Simulation summary

HSE06+D3(BJ) gives plumbic chloride in C2/c (P = 4.5 GPa) (remark: without LO-TO splitting) a highest-frequency Γ mode without LO–TO splitting of 371 cm-1.
r2SCAN meta-GGA gives SrGeO2 in Pmmn (remark: doubtful) a m_e* of 1.10 m_e.
HSE06 hybrid DFT predicts that Ti2NbMoN2 in Imm2 (on the lattice of Ti2VMoN2) has a near-Fermi-level density of states (DOS, window half-width ≈ 0.2 eV) of 0.320 states/eV per atom.
LDA+U gives KMgZnBO3Cl2 in R3 a computed bandgap energy of 4.17 eV.
PET-OMat-S (machine-learned potential) predicts that InHfSb in P4/nmm has a shear modulus (VRH average) of 19.04 GPa, a VRH-averaged elastic modulus E of 52.82 GPa, a single-crystal elastic constant C11 of 89.05 GPa, a single-crystal elastic constant C12 of 86.32 GPa, a single-crystal elastic constant C13 of 55.19 GPa and a single-crystal elastic constant C33 of 129.3 GPa.
rigid-ion Morse (force field) gives rutile SnO2 in P42/mnm (+3% biaxial strain in the (100) plane) a strain energy E_s of 20.63 meV atom⁻¹ and an average in-plane stress (tensile positive) of 8.950 GPa.
SG4 predicts that Al3B3As4Sb2 in P3m1 (remark: without LO-TO splitting) has a highest-frequency Γ mode without LO–TO splitting of 617 cm-1.
GFN1-xTB (tight binding) predicts that silicon carbide in P-6m2 (P = 3 GPa) has a cell volume per atom of 14.3 Å³/atom. When SiC (24-layer polytype, R3m) at ambient pressure is measured, the volume is 10.37 Å³/atom (diffraction).
r2SCAN+D3(BJ)-ATM+SOC predicts that Cs2SnBr2Cl2I2 in Fmmm has a ΔH_f of -1.59 eV atom⁻¹.
optB88-vdW predicts that Cs2NaLiZn2Se4 in C222 has a cell volume per atom of 27.8 Å³/atom.
DFT (PBEsol) predicts that Nb2AuC in R-3m (biaxial ε_∥ = +1.5%, (10-10) plane) has a near-Fermi-level density of states (DOS, window half-width ≈ 0.2 eV) of 0.491 states/eV per atom, an average v_F of 4.808 10⁵ m/s, a strain energy E_s of 7.182 meV atom⁻¹ and an average in-plane stress (tensile positive) of 5.307 GPa.
r2SCAN+D3(BJ) gives Bi2S2Te in C2/m (-0.75% [100] uniaxial strain) (remark: without LO-TO splitting) a highest-frequency Γ mode without LO–TO splitting of 245 cm-1.